Calculated properties

| Formula | Space group | Method | Remark | Result | measured |
|---|---|---|---|---|---|
| Zr2Mn3Fe | Ama2 | r²SCAN | - | highest magnetic moment on any atom 3.16 μ_B; spontaneous magnetization 0.00 T; magnitude of the spin polarisation of the Fermi-level density of states 0.00 %; FM stabilisation energy against the most favourable competing order -36 meV per magnetic atom | - |
| InS (indium(II) sulfide) | R3̄m | r2SCAN+rVV10 | - | density 5.22 g/cm^3; cohesion energy 3.47 eV per atom | InS (Pnnm): density 5.18 g/cm³ |
| Ti₃VCrMnC | F4̄3m | r²SCAN | - | highest magnetic moment on any atom 3.03 μ_B; spontaneous magnetization 0.30 T; magnitude of the spin polarisation of the Fermi-level density of states 9 % | - |
| FeIn₂Se₃S | P4₁ | HSE06+D3 | - | density 5.67 g/cm^3 | - |
| MnO₂ (manganese(IV) oxide) | Pbcn | r2SCAN+U+rVV10 | - | highest magnetic moment on any atom 2.50 μ_B; spontaneous magnetization 0.00 T; FM stabilisation energy against the most favourable competing order -15 meV per magnetic atom | MnO2 (P42/mnm): ordered moment 2.34 μB (for Mn) |
| Sr₂CrOsO₆ | P3̄m1 | r2SCAN+U | - | highest magnetic moment on any atom 2.23 μ_B; spontaneous magnetization 0.00 T; FM stabilisation energy against the most favourable competing order -290 meV per magnetic atom | Sr2CrOsO6 (R-3): ordered moment 2.03 μB (for Cr, 2 K, neutron powder diffraction), saturation moment per atom 0.022 μB (polycrystal, 4.5 K, vibrating-sample magnetometry up to 35 T) |
| Y₂ZnGeO₆ | I4̄2m | r²SCAN | - | magnetic moment per atom 0.0 μB/atom | - |
| MnFe₂O₄ (Mn ferrite) | P4₁22 | r2SCAN+U | - | density 4.99 g/cm^3 | MnFe2O4 (spinel, Fd-3m): density 5 g/cm³ (293 K) |
| BaNiInO₄ | Pmmn | r2SCAN+U | the magnetic order is undecided | highest magnetic moment on any atom 1.13 μ_B; spontaneous magnetization 0.11 T; FM stabilisation energy against the most favourable competing order 0.0 meV per magnetic atom | - |
| Fe₅AgSe₂ | Cmcm | r2SCAN+rVV10 | - | highest magnetic moment on any atom 3.04 μ_B; spontaneous magnetization 0.00 T; magnitude of the spin polarisation of the Fermi-level density of states 0.00 %; FM stabilisation energy against the most favourable competing order -17 meV per magnetic atom | - |
| HfTc₃O₈ | Cm | r²SCAN | - | highest magnetic moment on any atom 1.31 μ_B; spontaneous magnetization 0.00 T; FM stabilisation energy against the most favourable competing order -174.2 meV per magnetic atom | - |
| La4O5 | R-3m | r²SCAN | - | density 6.27 g/cm^3; energy relative to the most stable decomposition products 16 meV/atom; cohesion energy 6.72 eV per atom; density of states at the Fermi level 0.11 per eV per atom | - |
| Fe2O3 | C2/m | r2SCAN+U+rVV10 | - | magnetic moment per atom 0.5 μB/atom | Fe2O3 (γ (maghemite)): saturation moment per atom 0.478 μB |
| CaRuSb2Te6 | P2/m | r²SCAN | - | density 5.96 g/cm^3; energy relative to the most stable decomposition products 142 meV/atom; cohesion energy 3.13 eV per atom | - |
| Cu₂AuGe | Pmma | r²SCAN | - | heat of formation 0.0 eV per atom | - |
| BaMgAsF | P4/nmm | r2SCAN+rVV10 | - | magnetic moment per atom 0.0 μB/atom | - |